We ran MACE-MPA-0 (machine-learned potential) on Al8SiCN4S2 in Amm2 (-1.5% uniaxial strain along [100]) and found that its volume is 13.9 Å³ per atom.
We ran DFT (LDA) on anti-La2O3-type trimagnesium dinitride and found that its volume is 11.1 Å³ per atom.
When Sn3P4 in P-43m is calculated with hybrid DFT (HSE06), the volume is 25.0 Å³ per atom.
We ran DFT (r2SCAN) on melilite-type Sr2MnGe2OS6 (spins alternating (100) planes) and found that its volume is 23.6 Å³ per atom. Measurements on Sr2MnGe2OS6 (P-421m) find a volume of 23.42 Å³/atom (293 K, diffraction).
When La8Sb3As2S3 in C2/m is calculated with DFT (PBEsol), the volume is 29.1 Å³ per atom.
We ran DFT (PBEsol) on ZrTaTi2V2Ru2 in P-4m2 and found that its volume is 15.3 Å³ per atom.
We ran DFT (PBEsol) on Li5MnPt6 in Immm (remark: not the ground state) and found that its volume is 13.4 Å³ per atom.
We ran PET-OMat-S (machine-learned potential) on Pd12AuSn3 in P4/mmm (-1% uniaxial strain along [001]) and found that its volume is 16.3 Å³ per atom.
We ran PET-MAD-S 1.6 (machine-learned potential) on Ga6AsSb5 in C222 and found that its volume is 27.8 Å³ per atom.
When In2Ga5As5Sb2 in R3m (at 4 GPa) is calculated with optPBE-vdW, the volume is 25.7 Å³ per atom.
When HfSn3S6Se2 in P3m1 (+3% biaxial strain in the (10-10) plane) is calculated with r2SCAN+D3(BJ), the volume is 24.9 Å³ per atom.
We ran MACE-MPA-0 (machine-learned potential) on ordered Ga1.5Al0.5O3 in Cmc21 and found that its volume is 10.8 Å³ per atom.
We ran DFT (PBEsol) on Zr5Ge3 in P63/mcm (+2% biaxial strain in the (0001) plane) and found that its volume is 19.9 Å³ per atom.
We ran rigid-ion Morse (force field) on Ba2SrTi3O9 in Amm2 (-1.5% biaxial strain in the (010) plane) (remark: doubtful) and found that its volume is 12.3 Å³ per atom.
When ordered CdW0.5Mo0.5N2 in P-6m2 is calculated with AM05, the volume is 11.2 Å³ per atom.
We ran AM05 on MoNi5Al4 in P4/mmm (+1.5% biaxial strain in the (001) plane) and found that its volume is 12.0 Å³ per atom.
When Y3ZrRh4 in P4/mmm is calculated with DFT (r2SCAN), the volume is 19.4 Å³ per atom.
When LaPd3B in Pm-3m is calculated with hybrid DFT (HSE06), the volume is 16.9 Å³ per atom. In experiments on it, the volume is 15.13 Å³/atom (diffraction).
We ran MACE-MPA-0 (machine-learned potential) on BeCuGaSe3 in Cc (+1% biaxial strain in the (001) plane) and found that its volume is 21.1 Å³ per atom.
We ran DFT (PBEsol) on Co4PtSi5 in P4/m and found that its volume is 11.2 Å³ per atom.
We ran DFT (LDA) on Zn2SeO in P-4m2 and found that its volume is 15.6 Å³ per atom.
We ran hybrid DFT (HSE06) on rocksalt strontium monoxide and found that its volume is 17.2 Å³ per atom. In experiments on it, the volume is 17.01 Å³/atom (diffraction).
When Fe2CoNi4 in Imm2 is calculated with PET-OMat-S (machine-learned potential), the volume is 11.1 Å³ per atom.
We ran DFT (r2SCAN) on Ni2AuSn4 in R-3m (at 16 GPa) and found that its volume is 17.6 Å³ per atom.
We ran DFT (PBEsol) on Cu2HgSnS2Se2 in Ama2 and found that its volume is 22.4 Å³ per atom.
When ZrPt2Se6 in C2/m (+2.4% biaxial strain in the (001) plane) is calculated with rev-vdW-DF2, the volume is 22.9 Å³ per atom.
We ran DFT (PBEsol) on HfMoSn2S8 in C2/m (-0.8% biaxial strain in the (001) plane) and found that its volume is 22.0 Å³ per atom.
When HgPbMn2Te4 in C2/m is calculated with DFT (r2SCAN), the volume is 28.0 Å³ per atom.
When CH4N2O in Pnma (at 2 GPa) is calculated with CHGNet 0.3.0+D3(BJ) (machine-learned potential), the volume is 7.3 Å³ per atom.
When Ta2GaC in R-3m is calculated with PET-MAD-S 1.6 (machine-learned potential), the volume is 14.2 Å³ per atom.
When Y3PbC in Pm-3m (+0.8% biaxial strain in the (110) plane) is calculated with DFT (PBEsol), the volume is 23.2 Å³ per atom.
When ordered In0.8Ga0.2Sb0.4As0.6 in Cm (+0.5% biaxial strain in the (100) plane) is calculated with DFT (PBEsol), the volume is 29.5 Å³ per atom.